{"compound": "tetragonal Cu2MgGeSe4", "space_group": "I-42m, no. 121", "method": "r2SCAN meta-GGA", "highest phonon frequency [cm-1]": 305, "highest longitudinal phonon frequency at gamma [cm-1]": 303, "mean phonon frequency [cm-1]": 160, "Debye temperature of the mean phonon frequency [K]": 306, "widest phonon gap [cm-1]": 47, "zero point energy [meV/atom]": 29.7}
{"compound": "Zn4Be3Si3O12S", "space_group": "P-43n", "method": "r2SCAN meta-GGA", "highest phonon frequency [cm-1]": 1035, "highest longitudinal phonon frequency at gamma [cm-1]": 1035, "mean phonon frequency [cm-1]": 489, "Debye temperature of the mean phonon frequency [K]": 938, "widest phonon gap [cm-1]": 70, "zero point energy [meV/atom]": 90.9}
{"compound": "rhombohedral NiF3", "space_group": "R-3, no. 148", "method": "r2SCAN+U", "highest phonon frequency [cm-1]": 671, "highest longitudinal phonon frequency at gamma [cm-1]": 671, "mean phonon frequency [cm-1]": 336, "Debye temperature of the mean phonon frequency [K]": 644, "widest phonon gap [cm-1]": 93, "zero point energy [meV/atom]": 62.4}
{"compound": "ZnTiN2", "space_group": "I-42d", "method": "r2SCAN meta-GGA", "highest phonon frequency [cm-1]": 818, "highest longitudinal phonon frequency at gamma [cm-1]": 818, "mean phonon frequency [cm-1]": 391, "Debye temperature of the mean phonon frequency [K]": 750, "widest phonon gap [cm-1]": 69, "zero point energy [meV/atom]": 72.7}
{"compound": "Ca2SnSe3", "space_group": "P-3m1", "method": "r2SCAN+rVV10", "highest phonon frequency [cm-1]": 258, "highest longitudinal phonon frequency at gamma [cm-1]": 258, "mean phonon frequency [cm-1]": 131, "Debye temperature of the mean phonon frequency [K]": 251, "widest phonon gap [cm-1]": 0, "zero point energy [meV/atom]": 24.3}
{"compound": "melilite-type Y2Be2SiO7", "method": "r2SCAN meta-GGA", "highest phonon frequency [cm-1]": 1104, "highest longitudinal phonon frequency at gamma [cm-1]": 1101, "mean phonon frequency [cm-1]": 486, "Debye temperature of the mean phonon frequency [K]": 932, "widest phonon gap [cm-1]": 57, "zero point energy [meV/atom]": 90.3}
{"compound": "orthorhombic In2Te3", "space_group": "Imm2, no. 44", "method": "r2SCAN+rVV10", "highest phonon frequency [cm-1]": 197, "highest longitudinal phonon frequency at gamma [cm-1]": 197, "mean phonon frequency [cm-1]": 104, "Debye temperature of the mean phonon frequency [K]": 199, "widest phonon gap [cm-1]": 24, "zero point energy [meV/atom]": 19.3, "experimental value": "In2Te3 (F-43m): Debye temperature = 159 K (from elastic constants, from sound velocity)"}
{"compound": "orthorhombic BaMn2O3", "space_group": "Immm, no. 71", "method": "r2SCAN+U", "highest phonon frequency [cm-1]": 570, "highest longitudinal phonon frequency at gamma [cm-1]": 570, "mean phonon frequency [cm-1]": 251, "Debye temperature of the mean phonon frequency [K]": 481, "widest phonon gap [cm-1]": 13, "zero point energy [meV/atom]": 46.6}